First-principles data

Hf2PdNi3Al2 (No. 115)
functional: HISS+SOC
DOS near EF (about ±0.2 eV): 0.439 states/eV per atom

Mg2ZnNi (P4/mmm)
functional: RPA@r2SCAN
E_f: -0.10 eV per atom

W4Nb3 (No. 160)
functional: r2SCAN+D3(BJ)-ATM+SOC
computed E_gap: 0.00 eV

ScAgGa (No. 187)
functional: DFT (LDA)
DOS near EF (about ±0.2 eV): 0.719 states/eV per atom
avg. Fermi velocity vF: 4.307 10⁵ m/s
GH: 53.98 GPa
Hill Young's modulus EH: 138.4 GPa
second-order elastic constant C11: 217.7 GPa
second-order elastic constant C12: 88.74 GPa

Hf4Al2CN (No. 164)
functional: hybrid DFT (HSE06)
remark: doubtful: it includes the strain energy of another functional's geometry
E_f: -0.96 eV per atom

Pb2SiGe2C (No. 156)
functional: hybrid DFT (HSE06)
bulk modulus B0: 63 GPa

CdAl2SeTe3 (No. 1)
functional: SG4
lowest optical-branch frequency at the BZ center (negative for an imaginary mode): 49.18 cm^-1

BaPdAg2 (No. 166)
functional: BEEF-vdW
DOS near EF (about ±0.2 eV): 0.502 states/eV per atom
avg. Fermi velocity vF: 5.488 10⁵ m/s
orientationally averaged unscreened plasma frequency: 4.238 eV
basal-plane Drude plasma energy ħω_p: 4.762 eV
c-axis Drude plasma frequency: 2.920 eV
(ρλ)_avg over directions: 18.15 10⁻¹⁶ Ω m²

Li2O (No. 136)
functional: r2SCAN+rVV10
cell volume per atom: 9.3 Å³/atom
experiment: Li2O (Fm-3m): volume = 8.18 Å³/atom (diffraction)

MgCu4Al (No. 216)
functional: r2SCAN+SOC
DOS near EF (about ±0.2 eV): 0.448 states/eV per atom

CaAl2Ga4 (I4/mmm)
functional: DFT (PBEsol)
E_f: -0.18 eV per atom

Cs3Rb3Au4I2 (C2/m)
functional: DFT (PBEsol)
E_f: -0.60 eV per atom

Tl7Sn3 (No. 12)
functional: hybrid DFT (HSE06)
E_f: 0.06 eV per atom

Ca2AuIn (No. 123)
functional: PET-MAD-S 1.6 (machine-learned potential)
remark: without LO-TO splitting
ω_max(Γ): 189 cm^-1

Rb2BaSrSb2 (No. 115)
functional: SevenNet-l3i5 (machine-learned potential)
cell volume per atom: 48.8 Å³/atom

VB3 (No. 166)
functional: hybrid DFT (HSE06)
lowest optical-branch frequency at the BZ center (negative for an imaginary mode): 272.1 cm^-1

Sc2HfCdC (No. 123)
functional: PET-OMAD-S (machine-learned potential)
cell volume per atom: 18.0 Å³/atom

ordered Y2Se0.5S2.5 (No. 8)
functional: WC
remark: doubtful: it includes the strain energy of another functional's geometry
E_f: -2.10 eV per atom

V6CuAg3 (No. 38)
functional: PET-OMat-S (machine-learned potential)
cell volume per atom: 14.7 Å³/atom

YPt2Al3 (No. 191)
functional: DFT (r2SCAN)
E_f: -1.10 eV per atom

W3Ta (No. 166), on the lattice of W3Fe
functional: DFT (LDA)
DOS near EF (about ±0.4 eV): 0.375 states/eV per atom

TaGeSi (No. 123)
functional: LAK
cell volume per atom: 15.6 Å³/atom

SbAsOS2 (No. 36)
functional: rVV10
highest phonon frequency at q = 0 for the cell used in the calculation: 660.5 cm^-1

Hf4N3O (No. 65)
functional: DFT (LDA)
E_f: -2.35 eV per atom